Computed values

Crystal	Space group	System	Theory	Remark	Result	experiment
monoclinic Al$_{2}$ScBN$_{4}$	Pm	-	r2SCAN meta-GGA	-	D$_{calc}$ 3.363 g/cm3; average nearest-neighbor distance 1.752 angstrom; cell length a 4.868 angstrom; b 3.126 angstrom; c-axis length 5.379 angstrom; cell angle beta (conventional cell) 90.23 degrees	-
orthorhombic GaIn$_{3}$As$_{2}$Sb$_{2}$	Pmm2	-	PET-OMAD-S (machine-learned potential)	-	ΔH$_{f}$ -0.13 eV atom⁻¹	-
cubic double perovskite MnSr$_{2}$TeO$_{6}$	-	-	DFT (PBEsol)	not the ground state	bulk modulus K 140 GPa	-
orthorhombic AgZnCa$_{3}$Ba	Imm2	-	MS-B86bl	doubtful: it includes the strain energy of another functional's geometry	alloy formation enthalpy from the P4mm parent compounds BaCa$_{3}$Zn$_{2}$ and BaCa$_{3}$Ag$_{2}$ 4.343 meV atom⁻¹	-
monoclinic PbSrBa$_{2}$Te$_{4}$	P2/m	-	DFT-LDA	-	calculated bandgap energy 1.82 eV	-
PtPd	Pmmn	-	rMS-RPBEl	-	density of electronic states g(E) within roughly 0.2 eV on either side of the Fermi level 1.864 states/eV per atom; average electron speed at the Fermi level 2.775 10⁵ m/s	-
rhombohedral TiVCN	R$\bar{3}$m	-	DFT (PBEsol)	-	calculated bandgap energy 0.00 eV	-
orthorhombic ZnCdMgS$_{3}$	Imm2	-	DFT (PBEsol)	-	hole effective mass (harmonic mean over directions) 0.466 m0; Hill-averaged shear modulus G$_{H}$ 21.59 GPa; E$_{Hill}$ 58.33 GPa; Poisson's ratio ν$_{H}$ in the Hill approximation 0.351; longitudinal acoustic velocity (polycrystalline average) 5.008 km/s	-
tetragonal MnCsAs	P4/nmm	-	r2SCAN+D3(BJ)	not the ground state; doubtful: it relaxed to a cell whose proportions differ from the given one's by over 8%	ΔH$_{f}$ -0.55 eV atom⁻¹	-
rhombohedral Cd$_{3}$Mg$_{2}$S$_{4}$Se	R3m	-	r2SCAN+SOC	-	V/N 24.9 Å³/atom	-
trigonal PtHf$_{2}$Te$_{6}$	P$\bar{3}$m1	-	r2SCAN+D3(BJ)	-	min. optical phonon freq. at Γ (imag. as negative) 19.28 cm⁻¹	-
orthorhombic AgPdO$_{2}$	Pmmm	(001) plane strained biaxially by +1%	BEEF-vdW	-	calculated bandgap energy 0.00 eV	-
rhombohedral AlV$_{2}$C	R$\bar{3}$m	-	RPA@r2SCAN	-	ΔH$_{f}$ -0.45 eV atom⁻¹	AlV2C (P63/mmc): formation enthalpy -188 kJ/mol (give or take 0.037, at 298 K, from a reaction's equilibrium temperature)
B1 ZrN	-	(110) plane strained biaxially by +0.8%	r2SCAN meta-GGA	-	ρ(300 K) 15.2 μΩ cm	unstrained ZrN (fcc, Fm-3m): resistivity 21 μΩ cm
Ba2CuO2F	R-3m	-	r2SCAN meta-GGA	-	min. optical phonon freq. at Γ (imag. as negative) 49.06 cm⁻¹; average lattice thermal conductivity at 300 K 1.254 W/(m·K); κ$_{L}$ perpendicular to c at 300 K 1.127 W/(m·K); phonon thermal conductivity along the c-axis at 300 K 1.507 W/(m·K); direction-averaged lattice contribution to the thermal conductivity at 300 K with every element isotopically pure 1.255 W/(m·K)	-
orthorhombic GaAl$_{2}$SrGe	Imm2	-	HSE06 hybrid DFT	doubtful: it includes the strain energy of another functional's geometry	ΔH$_{f}$ -0.31 eV atom⁻¹	-
monoclinic Zn$_{3}$Mg$_{3}$S$_{2}$Se$_{4}$	Cm	-	DFT (PBEsol)	-	bulk modulus K 59 GPa	-
orthorhombic CsNO$_{2}$	Imm2	-	DFT (PBEsol)	doubtful	hole effective mass (harmonic mean over directions) 2.584 m0	-
tetragonal Tl$_{2}$MgSiSe$_{4}$	I$\bar{4}$2m	-	DD-RSH-CAM+SOC	-	calculated bandgap energy 1.18 eV	-
tetragonal In$_{2}$VF$_{4}$	I4/mmm	-	r2SCAN meta-GGA	without LO-TO splitting	highest Γ-point phonon frequency 516 cm⁻¹	-
rhombohedral Al$_{5}$Ga$_{2}$Sb$_{7}$	R3m	-	r2SCAN meta-GGA	-	hole effective mass (harmonic mean over directions) 0.164 m0	-
BiRhI6	C2	-	rVV10	-	V/N 38.7 Å³/atom	-
cubic Ta$_{2}$VNb	Fm$\bar{3}$m	lattice fixed to that of NbVMo$_{2}$	DFT (PBEsol)	-	dimensionless electron–phonon coupling λ$_{el}$-ph 1.039; mean free path of electrons at 300 K 3.017 nm	-
orthorhombic GeSiO$_{4}$	Cmmm	-	PBEsol on HSE06 bands with spin–orbit coupling	-	directionally averaged electron mobility at 300 K 349.1 cm2/V·s; average electron mobility in the strained plane at 300 K 372.0 cm2/V·s; electron drift mobility at 300 K, perpendicular to the strain plane 303.4 cm2/V·s	-